Simulation summary

When YB6 (Pm-3m) is calculated with revPBE, the unit-cell edge length a is 4.119 Å. As measured, YB6 (Pm-3m) has a = 4.07 Å (D2_1 (CaB6 type)).
When PrLuSe3 (Cmcm, #63) is calculated with DFT (r2SCAN), the unit-cell edge length a is 4.041 Å, the b-axis length is 13.123 Å and the lattice parameter c is 9.970 Å. In the lab, it shows a = 4.005, b = 12.996, c = 9.865 Å (193 K, diffraction, on the paper's own axes).